Compound	Symmetry	System	measured	Method	Calculated electronic band gap [eV]
CoN	F-43m	at 9 GPa	-	PBEsol+DMFT	0.00
PbBiVO5	P-1	-0.5% uniaxial strain along [001]	-	r²SCAN	3.10
ordered Cd0.5Zn0.5Se	Pmc2_1	-	Cd0.5Zn0.5Se (alloy, F-43m): band gap 2.1 eV (experimental value quoted from Adachi's 2009 compilation)	r²SCANh	1.96
Bi2InO4F	C2/m	-	-	GGA-PBEsol	2.22
Li2HgBr4	P-42m	-	-	r²SCAN	2.60
PbTiF6	Fm-3m	-3% uniaxial strain along [001]	-	GGA-PBEsol	3.71
Ga2AlNP2	P3m1	+2% biaxial strain in the (0001) plane	-	r²SCAN	0.00
ordered Zn2SbI0.5Br0.5	I-4	-	-	SCAN	1.21
CaHgI2	R-3m	+4.5% biaxial strain in the (11-20) plane	-	GGA-PBEsol	3.24
EuScZn4	Pmmm	-	-	SOGGA11	0.00
AgPdH3	P6_3/mmc	-	-	HSE	0.00
MgZr3	I4/mmm	-1.5% biaxial strain in the (001) plane	-	r²SCAN	0.00
ScPt2Sn	P4/mmm	-	-	HSE	0.00
Bi2STeSe	P2/m	-	-	r²SCAN+rVV10	0.49
Pt4S3O	I-42m	-	-	HSE	1.39
ScInPbCl6	P312	-	-	HSE	4.34
MnP-type NiSi	Pnma	-1% uniaxial strain along [100]	unstrained NiSi (Pnma): band gap 0 eV (a metal, no gap)	HSE12	0.00
HfNiSn	P6_3/mmc	-	HfNiSn (F-43m): band gap 0.49 eV (roughly, above 200 K, from the activation of conduction, on a single crystal)	DFT-LDA	0.00
BaSrBiTaO6	Cm	-	-	LC-ωPBE	8.49
Ag2Pd3Sn2	R3m	-	-	HSE	0.00
RbScTe2	R-3m	-0.5% uniaxial strain along [1-100]	-	DD-RSH-CAM+SOC	1.64
LaY3C8	Immm	-	-	r²SCAN	0.00
Ag2CdVTe4	I-42m	-1.5% uniaxial strain along [001], other dimensions held	-	PBEsol+DMFT	0.00
Ag2PSe4	I-42m	-	-	HSE	0.00